When tetragonal Mg₂O₅Zn₃ in I4̄m2, #119 is calculated with GGA-PBEsol, the length of lattice vector a is 3.237 angstrom, the cell length c is 22.65 angstrom, the mass density is 4.545 g/cm3, the average nearest-neighbor distance ⟨d_NN⟩ is 1.972 angstrom, the min. Zn–1NN distance is 1.975 angstrom and the longest center-to-vertex distance in the Zn coordination polyhedron is 1.979 angstrom.

We ran r2SCAN meta-GGA on orthorhombic Cu₃InO₂ in Pmma, #51 (at 4 GPa) and found that its length of lattice vector a is 7.406 angstrom, its unit-cell parameter b is 5.647 angstrom, its cell length c is 4.114 angstrom, its mass density is 6.514 g/cm3, its average nearest-neighbor distance ⟨d_NN⟩ is 1.923 angstrom and its min. In–1NN distance is 2.333 angstrom.

We ran PBE+D3(BJ) on MoSeTe in P63mc (+0.5% biaxial strain in the (0001) plane) and found that its length of lattice vector a is 3.403 angstrom, its cell length c is 13.14 angstrom, its mass density is 7.623 g/cm3, its average nearest-neighbor distance ⟨d_NN⟩ is 2.600 angstrom, its min. Te–1NN distance is 2.714 angstrom and its longest center-to-vertex distance in the Te coordination polyhedron is 2.714 angstrom.

When InGaZnO4 (R-3m) is measured, the density is 6.1 g/cm³ (single crystal, epitaxial film, X-ray reflectivity). When rhombohedral InGaZnO₄ (IGZO) in R3m, #160 (+2.4% uniaxial strain parallel to [112̄0]) is calculated with GGA-PBE, the length of lattice vector a is 3.357 angstrom, the cell length c is 25.97 angstrom, the mass density is 6.071 g/cm3, the average nearest-neighbor distance ⟨d_NN⟩ is 2.009 angstrom, the min. In–1NN distance is 2.201 angstrom and the longest center-to-vertex distance in the In coordination polyhedron is 2.241 angstrom.

When a sheet of BiGeS₄Sb is calculated with GGA-PBEsol, the length of lattice vector a is 3.880 angstrom, the average nearest-neighbor distance ⟨d_NN⟩ is 2.682 angstrom, the thickness between the outermost atoms is 9.634 angstrom, the min. S–1NN distance is 2.649 angstrom and the longest center-to-vertex distance in the S coordination polyhedron is 2.950 angstrom.

When WMoO6 in Pmm2 (-2.4% biaxial strain in the (001) plane) is calculated with GGA-PBE, the length of lattice vector a is 3.700 angstrom, the unit-cell parameter b is 7.354 angstrom, the cell length c is 4.221 angstrom, the mass density is 5.433 g/cm3, the average nearest-neighbor distance ⟨d_NN⟩ is 1.803 angstrom and the min. W–1NN distance is 1.744 angstrom.

We ran r2SCAN meta-GGA on trigonal Hf₄N₆NbZr in P3m1, #156 (biaxially strained by -3% in the (0001) plane) and found that its length of lattice vector a is 3.089 angstrom, its cell length c is 16.09 angstrom, its mass density is 12.27 g/cm3, its average nearest-neighbor distance ⟨d_NN⟩ is 2.213 angstrom, its min. Nb–1NN distance is 2.243 angstrom and its longest center-to-vertex distance in the Nb coordination polyhedron is 2.243 angstrom.

When monoclinic MgO₈Zn₇ in Cm, #8 (+1% uniaxial strain parallel to [100]) is calculated with GGA-PBEsol, the length of lattice vector a is 21.80 angstrom, the unit-cell parameter b is 3.236 angstrom, the cell length c is 5.594 angstrom, the mass density is 5.322 g/cm3, the average nearest-neighbor distance ⟨d_NN⟩ is 1.973 angstrom and the min. Mg–1NN distance is 1.961 angstrom.

We ran GGA-PBE on monoclinic TiSiO₄ (titanium orthosilicate) in P2, #3 and found that its length of lattice vector a is 5.926 angstrom, its unit-cell parameter b is 5.412 angstrom, its cell length c is 9.387 angstrom, its mass density is 2.316 g/cm3, its average nearest-neighbor distance ⟨d_NN⟩ is 1.683 angstrom and its ∠(a, c) of the conventional cell is 90.17 degrees.

As measured, SnO2 (Pbcn) has a = 4.714, b = 5.727, c = 5.214 Å (powder, X-ray diffraction, on the paper's own axes). As measured, unstrained SnO2 (tetragonal, hexagonal or orthorhombic) has a density of 6.95 g/cm³. We ran GGA-PBEsol on α-PbO2-type tin dioxide (biaxially strained by -2% in the (010) plane) and found that its length of lattice vector a is 4.653 angstrom, its unit-cell parameter b is 5.878 angstrom, its cell length c is 5.149 angstrom, its mass density is 7.109 g/cm3, its average nearest-neighbor distance ⟨d_NN⟩ is 2.032 angstrom and its min. O–1NN distance is 2.032 angstrom.

We ran PBE+D3(BJ) on monoclinic Pt₂SSe₃ in Cm, #8 (biaxially strained by -1.6% in the (100) plane) and found that its length of lattice vector a is 11.67 angstrom, its unit-cell parameter b is 3.664 angstrom, its cell length c is 6.345 angstrom, its mass density is 9.609 g/cm3, its average nearest-neighbor distance ⟨d_NN⟩ is 2.456 angstrom and its min. S–1NN distance is 2.403 angstrom.

We ran GGA-PBEsol on monoclinic LaO₉Ta₃ in C2/m, #12 and found that its length of lattice vector a is 16.64 angstrom, its unit-cell parameter b is 5.541 angstrom, its cell length c is 9.674 angstrom, its mass density is 7.511 g/cm3, its average nearest-neighbor distance ⟨d_NN⟩ is 2.001 angstrom and its ∠(a, c) of the conventional cell is 125.1 degrees.